Zn2HfO4 (C2/m) by MACE-MPA-0 (machine-learned potential) => lowest optical phonon frequency at Γ (imaginary shown as negative) 78.11 cm⁻¹
FeCu2Ga4 (I4/mmm) by DFT (r2SCAN) => lowest optical phonon frequency at Γ (imaginary shown as negative) 74.09 cm⁻¹
marcasite FeS2 (Pnnm), at 4 GPa by DFT (r2SCAN) (remark: without LO-TO splitting) => highest optical phonon frequency at Γ 474 cm⁻¹ [experiment: FeS2 (Pnnm) at ambient pressure: highest zone-centre phonon = 455 cm⁻¹ (Raman scattering)]
InGa2 (I4_1/amd) by hybrid DFT (HSE06) => volume per atom 21.7 Å³/atom
LiAlS2 (I-42d) by r²SCAN+rVV10 => volume per atom 19.6 Å³/atom
SnSiS2Se2 (C2) by GLLB-SC => computed minimum vertical band gap 3.275 eV
BaZrCo2 (P4/mmm) by DFT (r2SCAN) => near-Fermi-level density of states (DOS, window half-width ≈ 0.2 eV) 0.658 states/eV per atom, Fermi-surface average of v_F 4.488 10⁵ m/s, spin polarization around the Fermi energy 9.64 %, maximum local spin moment 1.409 μ_B
HfZrMo2Si2 (Cm), using the HfZrTa2Si2 cell parameters by vdW-DF-cx => near-Fermi-level density of states (DOS, window half-width ≈ 0.2 eV) 0.645 states/eV per atom
PtIrSi (F-43m) by MS-PBEl => volume per atom 14.8 Å³/atom
ordered MoGe0.5Si1.5 (P4/nmm) by AM05 (remark: doubtful: it includes the strain energy of another functional's geometry) => E_form -0.54 eV/atom
Lu2SiO5 (I4_1/amd) by hybrid DFT (HSE06) => computed E_gap 5.00 eV [experiment: Lu2SiO5 (C2/c): optical gap = 6.6 eV (8 K)]
V2CP MAX phase (P63/mmc) by MACE-MPA-0 (machine-learned potential) => volume per atom 10.9 Å³/atom
Zn6S5Se (P3m1) by PET-MAD-S 1.6 (machine-learned potential) => direction-averaged lattice contribution to the thermal conductivity at 300 K 17.96 W/(m·K), κ_L (⊥ c, 300 K) 19.12 W/(m·K), c-axis lattice thermal conductivity at 300 K 15.63 W/(m·K), isotropic average of the lattice thermal conductivity tensor at 300 K in the absence of isotopic disorder 19.05 W/(m·K)
Nb3Se2 (R-3m) by DFT-PBEsol => E_form -0.25 eV/atom
Ga3P2As (Pmn2_1) by SCAN => computed E_gap 1.53 eV
La2Zn2PSbO2 (P4mm), +3% uniaxial deformation along [100], cell otherwise fixed by sX-LDA => computed minimum vertical band gap 0.445 eV
PtCuAl2 (Cmme) by PET-MAD-S 1.6 (machine-learned potential) => volume per atom 13.8 Å³/atom
Ga3NSb2 (I-4m2) by AM05 => near-Fermi-level density of states (DOS, window half-width ≈ 0.2 eV) 0.280 states/eV per atom
BaPdHgGa (R3m) by PET-MAD-S 1.6 (machine-learned potential) => lowest optical phonon frequency at Γ (imaginary shown as negative) 75.38 cm⁻¹
ScBrI2 (C2/m), at 6 GPa by rVV10 => computed E_gap 0.91 eV
AlN, +1% strain applied along the [0001] axis by SCAN+rVV10 => computed E_gap 4.94 eV [experiment: unstrained AlN (wurtzite, P63mc): band gap = 6.2 eV (300 K, direct)]
ordered Cd0.5Hg0.5Se (Cm) by Stillinger-Weber (force field) => volume per atom 27.9 Å³/atom
La2AsN (P4/mmm) by DFT (r2SCAN) (remark: without LO-TO splitting) => highest optical phonon frequency at Γ 208 cm⁻¹
ordered La2Se2.75S0.25 (Pm) by DFT-PBEsol => E_form -2.06 eV/atom